DFT results

When Ti (Cccm, orthorhombic) is calculated with r2SCAN+SOC, the cell volume per atom is 17.2 Å^3/atom. In experiments on Ti (P63/mmc), the volume is 17.66 Å³/atom (diffraction).
We ran DFT-r2SCAN on HfO14Y4Zr3 (R-3m, rhombohedral) (-3% equibiaxial strain in (0001)) and found that its (0001) out-of-plane strain is 2.361 %.
We ran MACE-MPA-0 (machine-learned potential) on Cu2In2SbSn (R3m, rhombohedral) and found that its softest optical mode frequency at q = 0 (negative if unstable) is 45.17 cm^-1.
We ran HSE06+D3(BJ) on NbSe2Te2Zr (C2/m, monoclinic) and found that its cell volume per atom is 23.7 Å^3/atom.
When CaAu2Sn7 (I4/mmm) (+2.25% uniaxial strain along [001]) is calculated with DFT-r2SCAN, the average strain perpendicular to the loading direction is -0.787 %.
When HfO8Ta3 (I4/mmm, tetragonal) is calculated with DFT-r2SCAN, the a-axis lattice constant is 4.998 angstrom, the cell length c is 9.953 angstrom, the ρ is 11.34 g/cm3 and the mean nearest-neighbour (NN) spacing is 2.152 angstrom.
When Cu2HfIn2Ni2Ti (I-4, tetragonal) is calculated with DFT (LDA), the density of states within about 0.4 eV of the Fermi energy is 0.583 states/eV per atom.
When Cu2S3Se3V2 (Pm, monoclinic) ([001] axis strained uniaxially by -1.5%) is calculated with r2SCAN+D3(BJ), the density of states within about 0.2 eV of the Fermi energy is 0.532 states/eV per atom, the energy relative to the unstrained structure is 1.121 meV atom⁻¹ and the uniaxial normal stress (compression negative) is -1.401 GPa.